DFT results

Crystal; Symmetry; Case; Theory; Remark; Result; measured
Nb2W3; I4/mmm; -; LAK; -; DOS within ~0.2 eV of EF 0.523 states/eV per atom; -
Ge2InBiTe5; P3m1; -; PBE; -; DOS within ~0.2 eV of EF 0.313 states/eV per atom; -
PtSnS4; -; two-dimensional (2D) nanosheet; PBEsol; -; "average distance from each atom to its closest neighbor 2.413 Å; thickness between the outermost atoms 2.799 Å; a-axis lattice constant 3.593 Å; cell parameter along the b axis 6.205 Å; average nearest-neighbor distance at the 3-coordinate S site 2.473 Å"; -
WS2 (tungsten(IV) sulfide); P21/c; ε_[001] = -3%, uniaxial; PET-OMAD-S (machine-learned potential); -; "E(ε) − E(0) 5.777 meV atom⁻¹; tension-positive uniaxial stress -4.433 GPa"; -
L12 Ir3Nb; -; -; r2SCAN; -; atomic volume 14.8 Å^3/atom; volume = 14.75 Å³/atom (diffraction)
ordered In0.5Ga0.5P0.25Sb0.25As0.5; C2; ε_[010] = +0.5%, uniaxial; PBE; -; "a-axis lattice constant 13.30 Å; cell parameter along the b axis 6.071 Å; lattice parameter c 6.031 Å; density ρ 5.115 g/cm3; average distance from each atom to its closest neighbor 2.513 Å; shortest center-to-vertex distance in the P coordination polyhedron 2.409 Å"; -
wurtzite InAs; P63mc; -; HSE06; -; theoretical band gap Eg 0.48 eV; InAs (wurtzite, P63mc): band gap = 0.48 eV (nanostructure, 10 K, polarized photocurrent spectroscopy)
LiCs2SbCl6; P4/mmm; -; LDA; -; "density ρ 3.664 g/cm3; average distance from each atom to its closest neighbor 2.722 Å; a-axis lattice constant 5.156 Å; lattice parameter c 10.35 Å; average nearest-neighbor distance at the 2-coordinate Cl site 2.581 Å"; -
Cs4MgCo3F12; Im-3m; -; PBE+U; -; a-axis lattice constant 8.541 Å; -
AuIn3; I4/mmm; -; PBEsol; -; formation energy -0.02 eV atom⁻¹; -
BiIn2Pd2; P3m1; in the unit cell of Ni2In2Bi; PBE; -; DOS within ~0.2 eV of EF 0.422 states/eV per atom; -
CdSiN2; P-6m2; -; PET-MAD-S 1.6 (machine-learned potential); doubtful: it includes the strain energy of another functional's geometry; formation energy 0.98 eV atom⁻¹; -